- TiW [Cmmm], Mn substituting for Ti, 1 in 16: PBEsol density of states within about 0.4 eV of the Fermi level 1.161 states/eV per atom
- HfSnO$_4$(010) slab [Cmmm], 6.8 Å film: PBE ionization potential 7.63 eV
- Fe$_2$SbAsS$_2$(010) slab [P$\bar{1}$], 10.8 Å film: PBEsol (remark: doubtful) surface energy 1.24 J/m²
- Al2SbAs [P-4m2], neutral As vacancy, 32-atom cell: PBE calculated widest gap near the Fermi level 0.336 eV, calculated gap between filled and empty levels 0.000 eV
- ordered Cd$_{0.5}$Zn$_{0.5}$Se(11$\bar{2}$0) slab [R3m], 8.4 Å film: rSCAN electron affinity 4.16 eV
- ordered Ge$_{0.5}$Si$_{2.5}$N$_4$ [Pm]: HSE06@PBE calculated widest gap near the Fermi level 5.603 eV, calculated gap between filled and empty levels 5.603 eV
- B1 sodium fluoride(001) slab, 7.0 Å film: PW91 electron affinity 1.26 eV
- HfPtSe$_2$Te$_2$ [P3m1]: LDA density of states within about 0.4 eV of the Fermi level 0.223 states/eV per atom
- CoRu$_{15}$Ge$_8$Si$_8$ [P1]: PBE lattice constant a 8.265 Å, lattice constant b 8.267 Å, lattice constant c 8.369 Å
- tetragonal perovskite sodium tantalum oxide: PBEsol energy of formation -2.68 eV per atom [observed: NaTaO3 (orthorhombic perovskite, Pnma): formation enthalpy = -1378 kJ/mol (powder, 298 K, oxide melt solution calorimetry with thermochemical cycle)]
- Ni$_6$SiSe$_2$(100) slab [I4mm], 3.5 Å film: PBEsol mean distance to the nearest neighbour 2.272 Å, distance between the film's outermost nuclei 3.326 Å, shortest distance between two atoms 2.230 Å
- ordered Si$_{1.5}$Ge$_{0.5}$C [C2]: LDA (remark: doubtful: it includes the strain energy of another functional's geometry) energy of formation 0.21 eV per atom
- Mg$_2$ZnO$_3$ [Immm], As$_{\mathrm{O}}$ center (site 1 of 2), 6.67% As: r2SCAN+D4 calculated widest gap near the Fermi level 1.202 eV, calculated gap between filled and empty levels 0.470 eV
- CsCl-type LiHg [Pm$\bar{3}$m]: revTPSS density of states within about 0.4 eV of the Fermi level 0.320 states/eV per atom
- filled skutterudite LaFe$_4$P$_{12}$: LDA density of states within about 0.4 eV of the Fermi level 0.299 states/eV per atom
- HfNiSi2 [Pmn21]: PBE (remark: doubtful: it includes the strain energy of another functional's geometry) energy of formation -0.56 eV per atom